crystal	space group	system	method	result	measured
Bi2SF4	C2/m	-	HSE06	calculated minimum direct band gap 2.95 eV; calculated band gap with SOC 2.13 eV	-
cerium zirconium oxide Ce2ZrO6	Ccce	(311) face	r2SCAN	ionization energy 6.61 eV	-
Cu3O2(O2)	P21/c	(100) surface	r2SCAN+U+rVV10	E_surf 1.36 J/m2	-
Sc3Hf2N4	C2/m	(001) surface	r2SCAN	workfunction 3.72 eV	-
Li2CuPO4	Pmn21	-	r2SCAN	bulk modulus B 89 GPa	-
calcium magnesium oxide CaMg4O5	I4/m	-	r2SCAN	calculated E_g 5.14 eV	-
CuAuBi3 intermetallic	P21/m	-	r2SCAN+rVV10	average volume per atom 24.8 Å³/atom	-
Sn(SeO4)2	P-3	-	G0W0@r2SCAN (with r2SCAN's spin-orbit coupling added)	calculated direct QP gap (G₀W₀+SOC) 5.30 eV; calculated G0W0+SOC direct–fundamental gap difference 0.20 eV	-
AgHg2BSe4	I-4	-	r2SCANh	magnetic moment per atom 0.00 μ_B/atom	-
TlGa(SO4)2F2	P21/c	-	r2SCAN+rVV10	average volume per atom 12.6 Å³/atom	-
yttrium rhodium oxide YRh3O6	C2/m	-	r2SCAN	magnetic moment per atom 0.00 μ_B/atom	-
CoMn2Rh3O8	R-3m	-	r2SCAN	theoretical density 6.56 g/cm3; energy above the convex hull of competing phases 54 meV/atom; atomisation energy per atom 4.91 eV per atom	-
titanium carbide Ti7C6	R-3m	(0001) face	r2SCAN	E_surf 1.60 J/m2	-
CaCo3As8O16	P-4n2	-	r2SCAN+U	theoretical density 4.29 g/cm3; energy above the convex hull of competing phases 30 meV/atom	-
barium bismuth telluride Ba5Bi2Te2	P21/c	-	r2SCAN+rVV10	magnetic moment per atom 0.00 μ_B/atom	-
Cd6InO8	Fm-3m	-	r2SCAN	average volume per atom 13.5 Å³/atom	-
RbMgBi intermetallic	P4/nmm	-	r2SCAN	formation energy from the elements -0.62 eV per atom	-
Ba4Fe4MoO4(SO4)7	P1	-	r2SCAN+U	formation energy from the elements -2.09 eV per atom	-
calcite-type GaBO3	-	-	HSE06	static dielectric constant ε_0 10.0	-
Ca20Si8O33(CO3)3	P1	-	BEEF-vdW	formation energy from the elements -2.92 eV per atom	-
magnesium mercury arsenide Mg2HgAs2	Ibca	(110) face	r2SCAN	E_surf 0.51 J/m2	-
antiferrodistortive SrTiO3	-	-	HSE06	calculated minimum direct band gap 3.41 eV	band gap = 3.26 eV (perovskite, single crystal, 3 K, optical absorption)
Bi3SbS6	Pm	-	r2SCAN+rVV10	G 11.8 GPa; elastic modulus (E) 31.7 GPa	-
LiWO3	P-1	-	r2SCAN	G 41 GPa; elastic modulus (E) 108 GPa	-